Computed values

Q: What does DFT (PBEsol) give for Nb2As3P [Cm, monoclinic]?
A: The cell volume per atom is 17 Å³ per atom.

Task: estimate the r2SCAN meta-GGA result for TaAs2 [I4/mmm, tetragonal].
Answer: cell volume per atom 17 Å³ per atom

When RuAl (Pm-3m) is measured, the volume is 13.39 Å³/atom (diffraction).
Task: estimate the PET-OMAD-S (machine-learned potential) result for RuAl [P213, cubic].
Answer: cell volume per atom 14 Å³ per atom

Q: What does DFT (PBE) give for SbI [P63/mmc]?
A: The cell volume per atom is 32 Å³ per atom.

Task: estimate the MACE-MPA-0 (machine-learned potential) result for TaNbP2 [P4/mmm, tetragonal].
Answer: cell volume per atom 15 Å³ per atom

In the lab, PtGa2 (Fm-3m) shows a volume of 17.21 Å³/atom (diffraction).
Q: What does PET-OMat-S (machine-learned potential) give for fluorite-type PtGa2?
A: The cell volume per atom is 18 Å³ per atom.

In the lab, Mo (Im-3m) shows a volume of 15.57 Å³/atom (diffraction).
Q: What does rev-vdW-DF2 give for Mo [Im-3m]?
A: The cell volume per atom is 16 Å³ per atom.

In the lab, ZnS (F-43m) shows a volume of 19.09 Å³/atom (diffraction).
Task: estimate the MACE-MPA-0 (machine-learned potential) result for sphalerite (ZnS).
Answer: cell volume per atom 20 Å³ per atom